formula; symmetry; system; functional; remark; result; measured
IrTiSc; -; film, in (001) orientation,, slab thickness of about 8 Å, surface indexed in the ordered cell; DFT (r2SCAN); -; electron work function 3.24 eV; -
rhombohedral Cu2IrMg4; R-3m; (0001) slab, thickness t = 14.1 Å; MACE-MPA-0 (machine-learned potential); -; γ_surf 0.81 J m⁻²; -
rhombohedral NiCu4ZnSe8; R3m; -; DFT (r2SCAN); -; computed Eg 0.00 eV; -
thortveitite-type scandium pyrogermanate; -; (110) slab, thickness t = 5.1 Å; HSEsol; -; ionization potential (IP) 8.32 eV; -
AuPtFe2; -; film, in (110) orientation,, ≈8 Å thick, Au → Ag substitution at the outermost Au sites; DFT (LDA); -; "electronic DOS in a window of about ±0.2 eV centered on the Fermi energy 0.969 states/eV per atom; spin polarization near the Fermi level -53.31 %; largest local magnetic moment (spin contribution) 2.924 μ_B"; -
wurtz-stannite CdAg2SiS4; -; -; DFT (LDA); -; computed Eg 1.20 eV; band gap = 2.56 eV (powder, diffuse reflectance)
orthorhombic strontium zinc oxide (SrZnO2); Pnma; (010) slab, thickness t = 8.3 Å; r2SCAN+D4; -; computed direct band gap 2.008 eV; SrZnO2 (Pnma): band gap = 3.95 eV (nanostructure, optical absorption edge)
monoclinic ordered Mg0.5Hg0.5S; Cm; -; MACE-MPA-0 (machine-learned potential); -; E_form -0.77 eV per atom; -
Ta3WIr4; Pmmm; Pd substituting for Ir (next to 4 Ir, 6 Ta and 2 W), 1 in 16; hybrid DFT (HSE06); -; substitution energy E_sub 0.66 eV; -
trigonal barium cuprate (BaCuO2); P3_121; He_{i}^{0} center, 36-atom host supercell; hybrid DFT (HSE06); -; electronic DOS in a window of about ±0.4 eV centered on the Fermi energy 0.320 states/eV per atom; -
NiPdCaP2; -; film, in (100) orientation,, ≈8 Å thick, Ca → Sr substitution at the outermost Ca sites; DFT (r2SCAN); -; electron work function 3.43 eV; -
CuMnVO4; Cmcm; Sn substituting for V, 1 in 4; DFT (r2SCAN); not the ground state; "lattice parameter along the a axis 5.813 Å; length of lattice vector b 8.712 Å; c-axis length 6.443 Å; average nearest-neighbor distance at the 4-coordinate dopant site 1.959 Å; ΔV_atom/V_atom 1.947 %"; -
orthorhombic CuAg6; Immm; -; DFT (r2SCAN); -; electronic DOS in a window of about ±0.4 eV centered on the Fermi energy 0.253 states/eV per atom; -
orthorhombic CoHfSi; Pnma; -; SevenNet-0 (machine-learned potential); -; E_form -0.89 eV per atom; -
hexagonal GaPt2Ti; P6_3/mmc; -; DFT (PBEsol); -; E_form -0.83 eV per atom; -
Rh4Cu; I4/m; (110) surface, 12.6 Å film; rev-vdW-DF2; doubtful: it includes the strain energy of another functional's geometry; γ_surf 2.81 J m⁻²; -
Ti5V3Al2N6; P3m1; -; r2SCAN+rVV10; doubtful: it includes the strain energy of another functional's geometry; E_form -1.48 eV per atom; -
CsZn2BO3Cl2; R32; neutral Cs vacancy, 36-atom cell, from the pure elements; PBEsol+D3; doubtful: it includes the strain energy of another functional's geometry; formation energy 6.24 eV; -
monoclinic CuAu2Pd2; C2/m; -; DFT (r2SCAN); -; E_form -0.11 eV per atom; -
R-niobium(V) oxide; -; (010) slab, thickness t = 9.6 Å; N12; doubtful: it includes the strain energy of another functional's geometry; γ_surf 0.74 J m⁻²; -
rhombohedral IrSr4O6; R-3c; Pb_{Ir} center, sublattice concentration 1/4; r2SCAN0; -; total magnetic moment per cell 3 μ_B; -
monoclinic GaCd2AgSe4; Cm; (010) slab, thickness t = 10.4 Å; HSE03; -; computed direct band gap 1.696 eV; bulk GaCd2AgSe4 (Pmn21): band gap = 1.7 eV (293 K, optical absorption edge)
triclinic NiCoMo4W4; P1; -; BEEF-vdW; doubtful: it includes the strain energy of another functional's geometry; E_form 0.18 eV per atom; -
monoclinic Mo3S3SeTe2; Cm; freestanding sheet, number of layers: 2; rVV10; doubtful; electron effective mass 0.76 m_0; -